[HSE06] rock-salt ZrN (Fm-3m), +3% uniaxial strain along [111], other dimensions held: DOS near EF (about ±0.2 eV) = 0.292 states/eV per atom, mean Fermi velocity ⟨vF⟩ = 11.31 10⁵ m/s
[PBEsol] rhombohedral Y2LuAlS6 (R3): V/N = 22.0 Å³/atom
[PET-OMat-S+D3(BJ) (machine-learned potential)] orthorhombic CBrN (Pmmn): lowest zone-center optical phonon frequency (negative if imaginary) = 45.27 cm⁻¹
[HISS] monoclinic Mg3Te2S (Cc), at 1.5 GPa: computed Eg = 3.68 eV
[HSE06+BSE] monoclinic PbBrI (P21/m): BSE refractive index at 589 nm = 2.702
[r²SCAN+rVV10] trigonal HfTi2S2Se4 (P3m1) (remark: without LO-TO splitting): highest-frequency Γ mode without LO–TO splitting = 345 cm⁻¹
[r²SCAN] rhombohedral TaW3Mo3Al (R3): DOS near EF (about ±0.2 eV) = 0.754 states/eV per atom
[r²SCAN] GaAl2N3 (Imm2): density ρ = 4.272 g/cm³, mean nearest-neighbor separation = 1.897 Å, lattice parameter a = 3.121 Å, lattice parameter b = 9.361 Å, unit-cell edge length c = 4.409 Å, mean distance d_avg of the 4 nearest atoms from the N site = 1.911 Å
[r²SCAN] trigonal GePb10C (P3m1) (remark: without LO-TO splitting): highest-frequency Γ mode without LO–TO splitting = 457 cm⁻¹
[HSE06] tetragonal Sc3ZnAl2 (P4/mmm), -3% biaxial strain in the (110) plane: lowest zone-center optical phonon frequency (negative if imaginary) = 130.1 cm⁻¹
[PBEsol] ScNi2Si2 (I4/mmm): DOS near EF (about ±0.2 eV) = 0.695 states/eV per atom, GH = 64.78 GPa, Hill-averaged Young's modulus = 170.7 GPa, single-crystal elastic constant C11 = 226.6 GPa, single-crystal elastic constant C12 = 85.09 GPa, single-crystal elastic constant C13 = 137.0 GPa
[HSE06] cubic Hf2MoAg (Fm-3m): DOS near EF (about ±0.2 eV) = 0.560 states/eV per atom, mean Fermi velocity ⟨vF⟩ = 5.355 10⁵ m/s
[r²SCAN] orthorhombic In2TaAsO8 (Cmmm), on the lattice of Ga2TaAsO8 (remark: without LO-TO splitting): highest-frequency Γ mode without LO–TO splitting = 997 cm⁻¹
[r²SCAN+D3(BJ)] Ruddlesden-Popper Ba2ZrO4 (I4/mmm) (remark: without LO-TO splitting): highest-frequency Γ mode without LO–TO splitting = 538 cm⁻¹
[r²SCAN] tetragonal Fr2NbSeCl5 (I4mm), +3% uniaxial strain along [001]: energy relative to the unstrained structure = 0.826 meV per atom, σ (uniaxial, tension positive) = 0.293 GPa
[PBEsol] monoclinic BaIn2TeSe3 (C2): electron band mass = 0.31 m_0
[r²SCAN+SOC] L10 CoPd: DOS near EF (about ±0.2 eV) = 0.813 states/eV per atom, largest on-site spin moment = 2.125 μB, maximum on-site orbital magnetic moment (absolute value) = 0.094 μB [lab value: CoPd (phase not stated): ordered moment 1.97 μB (for Co, neutron diffraction)]
[r²SCAN] hexagonal ZnMoN2 (P63/mmc), +0.75% biaxial strain in the (10-10) plane: lowest zone-center optical phonon frequency (negative if imaginary) = 66.44 cm⁻¹
[HSE06] rhombohedral GaAl3BAs5 (R3m), -0.75% biaxial strain in the (0001) plane (remark: without LO-TO splitting): highest-frequency Γ mode without LO–TO splitting = 656 cm⁻¹
[AM05] rhombohedral Ba3Ca3BiSb2H3 (R32): electron band mass = 0.29 m_0
[PBEsol] trigonal InGa2N2As (P3m1), +2.4% biaxial strain in the (10-10) plane: computed Eg = 0.00 eV
[r²SCAN] rhombohedral Cd6S3Se2Te (R3m): density ρ = 5.211 g/cm³, mean nearest-neighbor separation = 2.595 Å, lattice parameter a = 4.295 Å, unit-cell edge length c = 63.20 Å, mean distance d_avg of the 4 nearest atoms from the Cd site = 2.635 Å
[HISS] Na2RuI6 (R-3): net magnetic moment μ = 0.22 μB per atom
[PBEsol] orthorhombic K2PtS2 (Immm), +2% biaxial strain in the (010) plane: lowest zone-center optical phonon frequency (negative if imaginary) = 84.17 cm⁻¹, average ε∞ = 5.633, static refractive index n(0) averaged over directions = 2.373
[rVV10] trigonal HfZrTiTe6 (P3m1): single-crystal elastic constant C33 = 44.57 GPa, single-crystal elastic constant C44 = 15.08 GPa, polycrystalline Poisson's ratio ν (Hill average) = 0.241
[r²SCAN+rVV10] rhombohedral BaPdNiGa (R3m): DOS near EF (about ±0.2 eV) = 0.497 states/eV per atom, mean Fermi velocity ⟨vF⟩ = 4.484 10⁵ m/s
[PET-OMat-S (machine-learned potential)] rhombohedral RbYS2 (R3m): average κL at 300 K = 3.375 W m-1 K-1, phonon thermal conductivity perpendicular to the c-axis at 300 K = 4.099 W m-1 K-1, lattice contribution to the c-axis thermal conductivity at 300 K = 1.928 W m-1 K-1, directionally averaged lattice thermal conductivity at 300 K without isotope scattering = 3.400 W m-1 K-1
[LDA] Cu3BiS2Te2 (Cmm2): DOS near EF (about ±0.2 eV) = 0.439 states/eV per atom
[PBEsol+D3(BJ)-ATM] tetragonal MgCu2SiSe4 (I-42m): V/N = 21.0 Å³/atom [lab value: MgCu2SiSe4 (Pmn21): volume 21.98 Å³/atom (293 K, diffraction)]
[HSE06] orthorhombic InAlPSb (P2221): computed lowest direct bandgap = 0.947 eV, mh* (harmonic average over directions) = 0.183 m_0, GH = 33.43 GPa, Hill-averaged Young's modulus = 85.04 GPa, polycrystalline Poisson's ratio ν (Hill average) = 0.272, empirically predicted hardness HV = 5.048 GPa
[PET-MAD-S 1.6 (machine-learned potential)] monoclinic Sc3C2 (C2/m) (remark: doubtful: it relaxed to a cell whose proportions differ from the given one's by over 8%): Γ-point frequency of the computational cell's topmost phonon branch = 589.8 cm⁻¹
[PET-MAD-S 1.6 (machine-learned potential)] LiAgAl2Te4 (I-4): V/N = 30.2 Å³/atom